[LDA] hafnium zirconium titanium nitride HfZrTi2N4 (P4/mmm, No. 123), neutral Hf vacancy defect (VHf), 32 atoms per supercell: average DOS within approximately ±0.4 eV of the Fermi level = 0.353 states/eV per atom
[r²SCAN] Cu2Sb-type AlGeMn (P4/nmm, No. 129): average DOS within approximately ±0.4 eV of the Fermi level = 0.346 states/eV per atom, spin polarization P close to the Fermi level = 31.96 %, maximum local spin moment = 2.626 μB; vs experiment: ordered moment 1.4 μB (powder, for Mn, neutron diffraction)
[r²SCAN] intermetallic FeCoAl2 (P4/mmm, No. 123), substitutional Hg on the Al site (HgAl), +2.25% equibiaxial strain parallel to (001), Hg doping level 5% (remark: doubtful: the cell isn't fully relaxed): average DOS within approximately ±0.4 eV of the Fermi level = 0.512 states/eV per atom, spin polarization P close to the Fermi level = -17.73 %, total spin moment per cell = 28.27 μB, maximum local spin moment = 2.531 μB
[PBEsol] TaNbNi2 (Imma): average DOS within approximately ±0.4 eV of the Fermi level = 0.629 states/eV per atom, Voigt–Reuss–Hill shear modulus = 76.22 GPa, modulus of elasticity (Hill average) = 205.0 GPa, highest zone-center phonon frequency of the computed cell = 240.5 cm⁻¹, mixing enthalpy with respect to P4/nmm TaNi and P4/nmm NbNi = 0.494 meV per atom, isotropic Poisson ratio (VRH) = 0.345
[r2SCAN+rVV10] intermetallic MnNiZn6 (P4/mmm, No. 123), neutral Zn vacancy defect (VZn) (site 2 of 2), 32 atoms per supercell: average DOS within approximately ±0.4 eV of the Fermi level = 0.358 states/eV per atom, spin polarization P close to the Fermi level = -13.90 %, total spin moment per cell = 13.61 μB, maximum local spin moment = 3.647 μB
[r2SCAN+rVV10] La2PtNiZn4 (Amm2): average DOS within approximately ±0.4 eV of the Fermi level = 0.434 states/eV per atom
[HSE06] intermetallic La2Cu4Ga3Sn (P-4m2, No. 115), neutral Sn-on-Ga antisite (SnGa) (4-fold site), 30 atoms per supercell: average DOS within approximately ±0.4 eV of the Fermi level = 0.423 states/eV per atom
[PBEsol] hafnium germanide HfGe (Fm-3m, No. 225): average DOS within approximately ±0.4 eV of the Fermi level = 0.278 states/eV per atom
[MS-B86bl] Rh3Co7 (P-6m2): average DOS within approximately ±0.4 eV of the Fermi level = 0.970 states/eV per atom, spin polarization P close to the Fermi level = -32.19 %, maximum local spin moment = 1.910 μB
[PBEsol] zirconium iron aluminum silicide Zr3FeAl3Si2 (P-62m, No. 189): average DOS within approximately ±0.4 eV of the Fermi level = 0.650 states/eV per atom
[r2SCAN+SOC] Sr2PtZn3Ga4 (P-4m2), neutral Zn vacancy (4-fold site), 30-atom cell: average DOS within approximately ±0.4 eV of the Fermi level = 0.422 states/eV per atom
[HSE12] tantalum tungsten oxide Ta3WO6 (R3, No. 146): average DOS within approximately ±0.4 eV of the Fermi level = 0.342 states/eV per atom